First-principles data

With DFT-PBEsol, we obtain for tetragonal TiCoNiSi6 (I4mm, No. 107) (under an applied pressure of 6 GPa) a volume of 13.4 Å³ per atom.
With MACE-MPA-0 (machine-learned potential), we obtain for Sn2GeSiO8 (C2) a volume of 18.2 Å³ per atom.
With DFT-PBEsol, we obtain for tetragonal Ni2InBi (P4mm, No. 99) (under an applied pressure of 4 GPa) a volume of 16.7 Å³ per atom.
Calculations on rhombohedral K3RbSeTe4 (R3m, No. 160) with MACE-MPA-0 (machine-learned potential) yield a volume of 45.4 Å³ per atom.
With rev-vdW-DF2, we obtain for GeSb2S2Te2 (R3m) (at 4 GPa) a volume of 24.3 Å³ per atom.
Calculations on tetragonal Cu2ZnTiS4 (I-4, No. 82) with PET-OMat-S (machine-learned potential) yield a volume of 19.2 Å³ per atom.
Calculations on SbAl3N4 (P-43m) with LAK yield a volume of 12.5 Å³ per atom.
With DFT-r2SCAN, we obtain for fluorite titanium(IV) oxide (Fm-3m, No. 225) a volume of 9.2 Å³ per atom. Measurements on TiO2 (P42/mnm) find a volume of 10.40 Å³/atom (diffraction).